Calculated properties

Mo4Ru3 in I4/mmm, no. 139 / GGA-PBEsol / cell volume per atom: 14.7 Å^3/atom
CuTlSe in P63/mmc, no. 194 / r²SCANh / cell volume per atom: 23.8 Å^3/atom
Pd5CrAs in P4/mmm, no. 123 / GGA-PBEsol (remark: not the ground state) / cell volume per atom: 15.1 Å^3/atom
Sn3HfS6Se2 in P3m1, no. 156, biaxial ε∥ = +1.5%, (10-10) plane / r²SCAN+D3(BJ) / cell volume per atom: 24.3 Å^3/atom
Ti5Ru6W in Cmmm, no. 65 / HSE / cell volume per atom: 14.3 Å^3/atom
MgFeMnV in P42/mmc, no. 131 / PET-OMat-S (machine-learned potential) / cell volume per atom: 13.2 Å^3/atom
AuBe5-type Ni5U, biaxial ε∥ = +3%, (001) plane / LDA+SOC / cell volume per atom: 12.3 Å^3/atom
Pt5LiAg2 in I4/mmm, -3% biaxial strain in the (001) plane / PET-MAD-S 1.6 (machine-learned potential) / cell volume per atom: 14.9 Å^3/atom
Ba2MgSO6 in Fm-3m / DFT-LDA / cell volume per atom: 11.4 Å^3/atom
In2CuCo2 in I4/mmm, no. 139, +2.4% uniaxial strain parallel to [100] / PET-OMat-S (machine-learned potential) / cell volume per atom: 15.3 Å^3/atom
SiI3At in Pmn21, no. 31 / rev-vdW-DF2 / cell volume per atom: 42.9 Å^3/atom
CsSiS3 in P-1, no. 2 / GGA-PBEsol / cell volume per atom: 27.4 Å^3/atom
Ca8Sn3GeP8 in P1 / PET-OMat-S (machine-learned potential) / cell volume per atom: 26.0 Å^3/atom
Al4Cu2Rh in Cmmm, no. 65, biaxial ε∥ = +1%, (001) plane / PET-OMat-S (machine-learned potential) / cell volume per atom: 14.7 Å^3/atom
GdLiS2 in R-3m / GGA-PBEsol / cell volume per atom: 20.0 Å^3/atom
AuBiF6 in Fm-3m, no. 225 / DFT-LDA / cell volume per atom: 19.6 Å^3/atom
WCo2Ge2 in I4/mmm, no. 139 / r²SCAN / cell volume per atom: 13.3 Å^3/atom
WC-type ZrTe, -2.4% uniaxial strain parallel to [11-20] / PET-OMAD-S (machine-learned potential) / cell volume per atom: 23.1 Å^3/atom [lab value: unstrained ZrTe (P-6m2): volume 23.68 Å³/atom (diffraction)]
pyrochlore Mo2Y2O7, biaxial ε∥ = +2%, (001) plane / MACE-MPA-0 (machine-learned potential) / cell volume per atom: 13.1 Å^3/atom [lab value: unstrained Mo2Y2O7 (Fd-3m): volume 12.17 Å³/atom (diffraction)]
ZnRu4Ni2Hf in Amm2, no. 38, biaxial ε∥ = -1.5%, (001) plane / r²SCAN / cell volume per atom: 13.5 Å^3/atom
CoPbKH6 in Cm, no. 8 / GGA-PBEsol / cell volume per atom: 11.7 Å^3/atom
La2Au4AgSn3 in P-4m2 / HSE / cell volume per atom: 23.8 Å^3/atom
W2Mo4AlGa in P-1, Pmmm order / r²SCAN / cell volume per atom: 15.2 Å^3/atom
InGaTa2O8 in Cm / HSE / cell volume per atom: 13.4 Å^3/atom
ZnO in R3m, no. 160, biaxial ε∥ = -1%, (10-10) plane / r²SCAN / cell volume per atom: 11.8 Å^3/atom [lab value: unstrained ZnO (P63mc): volume 11.80 Å³/atom (diffraction)]
Y2Mn3CoGe4 in P-4m2 / PET-OMat-S (machine-learned potential) / cell volume per atom: 16.7 Å^3/atom
YLiCs2I6 in Fm-3m, no. 225 / vdW-DF3-opt1 / cell volume per atom: 40.6 Å^3/atom
CaFeIrGe2 in F222, I-4m2 order / r²SCAN / cell volume per atom: 17.6 Å^3/atom
Mg2HgCd2S4Se in C2, no. 5, C2 ordering, 56% unlike pairs / r²SCAN / cell volume per atom: 20.2 Å^3/atom
PdCo2Fe4Mn in I4/mmm, no. 139 / GGA-PBEsol / cell volume per atom: 11.8 Å^3/atom
6H-SiC in P63mc, no. 186, input structure in space group P63mc / GGA-PBEsol / cell volume per atom: 10.3 Å^3/atom [lab value: volume 10.36 Å³/atom (6-layer polytype, diffraction)]
AlNi2In in P4/mmm, no. 123 / HSE / cell volume per atom: 13.4 Å^3/atom